DFT results

r2SCAN gives rhombohedral CdMgTeSe (R3m) a phonon-induced slope of E$_{g}$(T) at 300 K without thermal expansion of -0.55 meV/K, an electron-phonon zero-point renormalization of the band gap (fixed lattice) of -70 meV and a constant-volume vibrational band-gap renormalisation at 300 K of -204 meV.
r2SCAN predicts that trigonal Y$_{2}$CH$_{2}$ (P$\bar{3}$m1) has an average volume per atom of 14 Å³ per atom. Experimentally, it has a volume of 13.88 Å³/atom (diffraction).
r2SCAN gives monoclinic ZrCu$_{2}$Sr$_{2}$S$_{5}$ (C2/m) a r.m.s. amplitude of vibration of zirconium parallel to the a axis at 298 K of 0.097 Å, an rms displacement u$_{rms}$ of Zr along [010] at T = 298 K of 0.090 Å, a root-mean-square displacement of zirconium along the c axis at 298 K of 0.090 Å, a r.m.s. amplitude of vibration of sulfur parallel to the a axis at 298 K of 0.093 Å, an rms displacement u$_{rms}$ of S along [010] at T = 298 K of 0.089 Å and a root-mean-square displacement of sulfur along the c axis at 298 K of 0.094 Å.
r2SCAN predicts that Sn(SeO3)2 (P21/c) has an average on-site force constant of Sn of 412 N/m, an average on-site force constant of Se of 537 N/m and an average on-site force constant of O of 246 N/m.
r2SCAN predicts that half-Heusler NiTiSb has a Ti-projected mean phonon frequency of 196 cm^-1, a Ni-projected mean phonon frequency of 167 cm^-1 and a Sb-projected mean phonon frequency of 144 cm^-1.
r2SCAN gives cubic MgS$_{2}$ (Pa$\bar{3}$) an average volume per atom of 19 Å³ per atom.
r2SCAN and HSE06 predicts that trigonal RuMgF$_{6}$ (P$\bar{3}$1c) has a highest longitudinal-optic (LO) polar mode frequency of 698 cm^-1.
r2SCAN gives BaAu2GeS4 (C2221) (at 600 K) a phonon frequency at which cumulative κ$_{lat}$ reaches 50% of the total of 28 cm^-1 and a phonon frequency at which cumulative κ$_{lat}$ reaches 90% of the total of 71 cm^-1.
r2SCAN predicts that tetragonal Bi2 Er1 I1 O4 (P4/mmm, #123) has an electronic part of the relative permittivity (ε$_{el}$) of 5.93, an ε$_{0}$ − ε$_{∞}$ of 18.4, a n of 2.43, a double refraction of 0.174, a below-gap reflectance of 0.175 and an electronic polarizability of 21.7 Å³ per formula unit.
r2SCAN+U and HSE06 gives triclinic Zn$_{2}$FeP$_{2}$O$_{8}$ (P$\bar{1}$) a highest longitudinal-optic (LO) polar mode frequency of 1294 cm^-1.
r2SCAN with spin–orbit coupling predicts that holes in tetragonal In$_{2}$Ba$_{3}$O$_{5}$F$_{2}$ (I4/mmm) has a Seebeck coefficient α for a doping density of 1e+18/cm³ at 900 K of 665 μV K⁻¹, a Seebeck coefficient α for a doping density of 1e+19/cm³ at 900 K of 467 μV K⁻¹, a Seebeck coefficient α for a doping density of 1e+20/cm³ at 900 K of 269 μV K⁻¹ and a Seebeck coefficient α for a doping density of 1e+21/cm³ at 900 K of 85 μV K⁻¹.
r2SCAN+rVV10 predicts that trigonal V$_{2}$Pd$_{3}$S$_{8}$ (P$\bar{3}$m1) (600 K) has a lattice heat conductivity of 1.3 W m⁻¹ K⁻¹, a lattice thermal conductivity κ$_{pure}$ of isotopically pure material of 1.3 W m⁻¹ K⁻¹, a polycrystalline lattice thermal conductivity (100 nm grain size) of 0.98 W m⁻¹ K⁻¹, a lattice component of thermal diffusivity of 0.70 mm²/s, a volumetric heat capacity at constant volume of 1.80 MJ/(m³ K) and a heat-capacity-weighted anharmonic linewidth-to-frequency ratio in percent of 2.3.
r2SCAN+rVV10 gives monoclinic ZrCs$_{4}$O$_{4}$ (P2$_{1}$/c) a Cs-projected mean phonon frequency of 67 cm^-1, a Zr-projected mean phonon frequency of 234 cm^-1 and an O-projected mean phonon frequency of 315 cm^-1.
HSE06 with spin–orbit coupling predicts that holes in trigonal ZnCa$_{3}$Ge$_{5}$O$_{14}$ (P321) (remark: The holes are so heavy that they may hop rather than move in bands, which the calculation assumes) has a Seebeck coefficient α for a doping density of 1e+18/cm³ at 300 K of 777 μV K⁻¹, a Seebeck coefficient α for a doping density of 1e+19/cm³ at 300 K of 579 μV K⁻¹, a Seebeck coefficient α for a doping density of 1e+20/cm³ at 300 K of 380 μV K⁻¹ and a Seebeck coefficient α for a doping density of 1e+21/cm³ at 300 K of 175 μV K⁻¹.
r2SCAN with spin–orbit coupling predicts that holes in monoclinic La$_{2}$O$_{4}$ (C2/m) has a Seebeck coefficient α for a doping density of 1e+18/cm³ at 300 K of 675 μV K⁻¹, a Seebeck coefficient α for a doping density of 1e+19/cm³ at 300 K of 477 μV K⁻¹, a Seebeck coefficient α for a doping density of 1e+20/cm³ at 300 K of 286 μV K⁻¹ and a Seebeck coefficient α for a doping density of 1e+21/cm³ at 300 K of 141 μV K⁻¹.
r2SCAN predicts that orthorhombic CdMgTe$_{2}$ (Pmc2$_{1}$) (remark: signs depend on the cell's orientation) has a second harmonic generation (SHG) coefficient d$_{33}$ of -30.1 pm/V, a second harmonic generation (SHG) coefficient d$_{32}$ of 13.2 pm/V and a second harmonic generation (SHG) coefficient d$_{31}$ of 12.8 pm/V.